Calculated properties

1. spinel Sn3N4 (Fd-3m): HSE06+D3 volume 13 Å³/atom
2. OsTe2 (Pa-3): vdW-DF-cx volume 22 Å³/atom; vs observed: volume 21.81 Å³/atom (diffraction)
3. BaZnP2O7 (P-1): r2SCAN+D4 volume 13 Å³/atom; vs observed: volume 13.01 Å³/atom (diffraction)
4. MAX-phase Cr2AlC: BLYP volume 12 Å³/atom
5. LuCo3 (R-3m): AM05 volume 13 Å³/atom
6. Rb3Nb2AsSe11 (Cc): AM05 volume 31 Å³/atom; vs observed: volume 29.12 Å³/atom (diffraction)
7. Y2Mo4O15 (P2_1/c): DFT (r2SCAN) volume 16 Å³/atom; vs observed: volume 15.79 Å³/atom (293 K, diffraction)
8. TiBr4 (Pa-3): PBE+D3 volume 35 Å³/atom; vs observed: volume 35.67 Å³/atom (diffraction)
9. CsErZnTe3 (Cmcm): RPBE volume 40 Å³/atom; vs observed: volume 35.01 Å³/atom (153 K, diffraction)
10. Zr5Ge3 (P6_3/mcm): r2SCAN0 volume 20 Å³/atom
11. CsGdHgSe3 (Cmcm): DFT (LDA) volume 29 Å³/atom; vs observed: volume 30.58 Å³/atom (153 K, diffraction)
12. Zr2InC MAX phase: vdW-DF-cx volume 18 Å³/atom
13. K3Ta2AsSe11 (Cc): revPBE+D3 volume 26 Å³/atom; vs observed: volume 27.78 Å³/atom (diffraction)
14. spinel ZnCr2O4: hybrid DFT (HSE06) volume 10 Å³/atom; vs observed: volume 10.32 Å³/atom (298 K, diffraction)
15. vysotskite (PdS) (P42/m): r2SCAN-L volume 18 Å³/atom; vs observed: volume 17.08 Å³/atom (diffraction)
16. CoGa3 (P4_2/mnm): DFT-PBE volume 16 Å³/atom; vs observed: volume 15.60 Å³/atom (diffraction)